First-principles data

Calculations on ordered Cs₀.₅Rb₀.₂₅K₀.₂₅F (#10) with r2SCAN meta-GGA yield a frequency of the lowest Γ-point optical mode (negative values denote imaginary frequencies) of 44.74 cm⁻¹.
Calculations on ordered Fe₃Sn₀.₅Si₀.₅ (#123) with HISS (remark: doubtful: the run may have ended in a false, metastable or unconverged electronic or spin state) yield a frequency of the lowest Γ-point optical mode (negative values denote imaginary frequencies) of -519.0 cm⁻¹.
Calculations on Sn₄O (#221) with GGA-PBEsol yield a frequency of the lowest Γ-point optical mode (negative values denote imaginary frequencies) of -151.9 cm⁻¹.
Calculations on SnCoMnTi (#216) (+3% biaxial strain in the (001) plane, other dimensions held) with GGA-PBEsol yield a frequency of the lowest Γ-point optical mode (negative values denote imaginary frequencies) of 191.5 cm⁻¹.
With r2SCAN meta-GGA, we obtain for CuLa (#63) a frequency of the lowest Γ-point optical mode (negative values denote imaginary frequencies) of 72.14 cm⁻¹.
With PET-OMat-S+D3(BJ) (machine-learned potential), we obtain for P (R-3m) (at 4 GPa) a frequency of the lowest Γ-point optical mode (negative values denote imaginary frequencies) of 87.88 cm⁻¹.
With r2SCAN meta-GGA, we obtain for yttrium vanadate (YVO₄) (#141) (at 6 GPa) a frequency of the lowest Γ-point optical mode (negative values denote imaginary frequencies) of 39.43 cm⁻¹, a directionally averaged lattice thermal conductivity κ_L at 300 K of 7.695 W m-1 K-1, a lattice thermal conductivity perpendicular to the c axis at 300 K of 7.275 W m-1 K-1, a κ_L along the c axis at 300 K of 8.534 W m-1 K-1 and an orientation-averaged phonon thermal conductivity at 300 K for isotopically pure material of 7.700 W m-1 K-1. When YVO4 (I41/amd) at ambient pressure is measured, the thermal conductivity is 8.9 W/(m K) (in the basal plane, 295 K, quasi-one-dimensional flash method) and the thermal conductivity is 12.1 W/(m K) (along c, 295 K, quasi-one-dimensional flash method). When YVO4 (zircon, I41/amd) is measured, the thermal conductivity is 9.6 W/(m K) (single crystal, along a, 300 K, undoped).
With r2SCAN meta-GGA, we obtain for wolframite-type ScTaO4 (P2/c) a frequency of the lowest Γ-point optical mode (negative values denote imaginary frequencies) of 115.6 cm⁻¹, a ⟨ε_∞⟩ of 4.662 and a long-wavelength refractive index n_∞ averaged over polarisation directions of 2.159.